Computed values

DFT (r2SCAN) predicts that Ba4ZrN4 in P-1, #2 has a ΔE(VB1–VB2) of 0.17 eV.
DFT (r2SCAN) predicts that BaNiGe in P2_13, #198 has a real part of the dielectric function at 633 nm of 2.7 and an imaginary permittivity ε″ at 633 nm of 24.
DFT (r2SCAN) predicts that ScCoPdZn in F-43m, #216 has a volume of 15 A^3/atom.
DFT (r2SCAN) gives Rh2SnSb in Pmc21 an absorption cross section per particle volume (C_abs/V) for a small sphere immersed in water, 400 to 700 nm of 13 μm²/μm³ and an absorption cross section per particle volume (C_abs/V) for a small sphere immersed in water, 700 to 1350 nm of 3.4 μm²/μm³.
DFT (r2SCAN) predicts that YSc2Ir9 in R-3m, #166 has an unscreened intraband plasma energy of 3.18 eV, a lowest unscreened intraband plasma energy over electric-field directions of 3.03 eV, a ħω of the lowest plasmon of 14.80 eV, a −ε′/ε″ (633 nm) of 0.19, a solar absorptance of an opaque sample of 33 % and a T_vis of a 10 nm film of 14 %.
r2SCAN+rVV10 shifted to the HSE06 gap predicts that C8H5FeNO2S in P-1, #2 has a long-wavelength index of refraction of 1.83, an ε_inf of 3.35, a refractive index at a wavelength of 589 nm of 1.87, a Δn (long-wavelength limit) of 0.226, a birefringence value (Δn) at λ = 589 nm of 0.243 and a reciprocal dispersive power of 27.
DFT (r2SCAN) predicts that CaCu6Al6 in Immm has a λ_dip (reflectance) of 480 nm and a R_min at the reflectivity dip of 56 %.
DFT (r2SCAN) predicts that SrRu4P12 in Im-3 has an average Bader charge of Sr of 1.44 e, an average Bader charge of Ru of 0.06 e and an average Bader charge of P of -0.14 e.
hybrid DFT (HSE06) gives UHBr2 in P6_3/mmc, #194 a calculated direct band gap of 2.22 eV.
r2SCAN+rVV10 gives C14H14N4S4 in C2/c, #15 a hole effective mass at 5° from the c axis of 5.5 m₀ and a hole effective mass along b of 6.8 m₀.
r2SCAN+U predicts that BaCrF5 in P2_12_12_1, #19 has a hole effective mass along b of 16 m₀.
DFT (r2SCAN) gives TiMoSn4 in I4/mcm, #140 an unscreened intraband plasma energy of 2.64 eV, a lowest unscreened intraband plasma energy over electric-field directions of 2.48 eV, a ħω of the lowest plasmon of 15.65 eV, a solar absorptance of an opaque sample of 46 %, a T_vis of a 10 nm film of 23 % and a width of the hyperbolic region of 0.00 eV.
r2SCAN+U shifted to the HSE06 gap predicts that MgZnNiMnTi4O12 in P1, #1 has a refractive index at 589 nm normal to the ac plane of 2.18, a refractive index for 589 nm light polarised at an angle of 13° to the a-axis of 2.33 and a n at 589 nm along the indicatrix axis 13° from the crystallographic c axis of 2.33.
r2SCAN+U gives Ni2InO4 in Fd-3m, #227 an average Bader charge of Ni of 1.40 e, an average Bader charge of In of 1.84 e and an average Bader charge of O of -1.16 e.
DFT (r2SCAN) predicts that Sc2Rh5CuSi2 in P4/mbm, #127 has a color coordinate L* of 80, a redness (a*) of 1, a CIELAB b* of 9 and a CIELAB chroma C* of 9.
DFT (r2SCAN) gives Ca3Ni2In7 in Cmmm, #65 a R(450 nm) of 58 %, a R(550 nm) of 67 %, a R(633 nm) of 72 % and a R(650 nm) of 72 %.
DFT (r2SCAN) predicts that Ca2Rh4Sn3Ge in P-4m2, #115 has a magnitude of the Ge quadrupole coupling constant of 23.1 MHz and a position of the highest-frequency peak in the germanium NQR spectrum of 3.84 MHz.
r2SCAN+U+rVV10 shifted to the HSE06 gap predicts that Mn2Cl3F in C2/m, #12 has an index of refraction at 589 nm approximately perpendicular to the bc-plane of 1.71, a n at 589 nm along the indicatrix axis 4° from the crystallographic c axis of 1.74 and a refractive index along the b axis at 589 nm of 1.74.
DFT (r2SCAN) predicts that Y2Cu4GaGe3 in P-4m2, #115 has an ε″ (interband, 0.5 eV) of 66, an ε″ (interband, 0.75 eV) of 31, an ε″ (interband, 1 eV) of 23, an ε″ (interband, 1.25 eV) of 15, an ε″ (interband, 1.5 eV) of 14 and an ε″ (interband, 2 eV) of 18.
r2SCAN+rVV10 predicts that C6H9NO3 in Pca2_1, #29 has a m*_DOS (electrons) of 8.2 m₀, a N_c at 300 K of 5.9e+20 cm⁻³, an energy separation to the next conduction band of 0.00 eV, a valence-band hole effective mass of 4.7 m₀, an effective hole mass for density of states calculations of 3.9 m₀ and a VB effective density of states at 300 K of 1.9e+20 cm⁻³.
r2SCAN+U predicts that Bi2FeHfO6 in P2_1/c, #14 has an average Bader volume per Bi atom of 17.1 Å^3, an average Bader volume per Fe atom of 9.8 Å^3, an average Bader volume per Hf atom of 9.8 Å^3 and an average Bader volume per O atom of 13.0 Å^3.
Measurements on BiFeO3 (rhombohedral 3m perovskite, R3c) find a refractive index of 2.836 (film, 47 nm, at 800 nm, in the basal plane, spectroscopic ellipsometry). r2SCAN+U shifted to the HSE06 gap predicts that BiFeO3 in Pm, #6 has a n at 589 nm along the indicatrix axis 37° from the crystallographic c axis of 2.34, a refractive index along the b axis at 589 nm of 2.48 and a refractive index for 589 nm light polarised at an angle of 41° to the a-axis of 2.50.
r2SCAN+U gives K2Mn(CO3)2 in R-3m, #166 an in-plane (ab) electron effective mass of 0.94 m₀ and an electron effective mass along c of 1.7 m₀.
hybrid DFT (HSE06) gives SmCrS3 in Pnma, #62 (remark: 4f levels left out) a calculated band gap of 1.1 eV.